Simulation summary

stannite-type CoCu2S4Sn, r2SCAN-optimized structure by r2SCAN0 -> calculated direct band gap 2.42 eV
InNaO2 (space group R-3m, rhombohedral) by PBE0 -> ΔEf -1.7 eV atom⁻¹
tetradymite-type Sb2SeTe2 (space group R-3m, rhombohedral) by RPBE (remark: it relaxed far from the starting structure) -> ΔEf -0.2 eV atom⁻¹
AuLa (space group Pnma, orthorhombic) by rVV10 -> a-axis lattice constant 7.646 Å, unit-cell edge length b 4.952 Å, c-axis lattice parameter 6.028 Å; vs measured: a = 7.605 Å (single crystal, 295 K, single-crystal X-ray diffraction, on the paper's own axes)
CdP2Si (space group I-42d, tetragonal) by B3LYP -> TD 401 K; vs measured: Debye temperature = 282 K (chalcopyrite)
lillianite (Bi2Pb3S6) by B3LYP (remark: it relaxed far from the starting structure) -> calculated direct band gap 1.73 eV
CoS2 (space group Pa-3) by PBE0 -> net magnetization 0.3 μB per atom; vs measured: saturation moment per atom = 0.27 μB (pyrite, given as unpaired electrons per Co, saturation magnetization)
FeB-type LaSi by DFT (PBE) -> ΔEf -0.7 eV atom⁻¹; vs measured: formation enthalpy = -130 kJ/mol (298 K)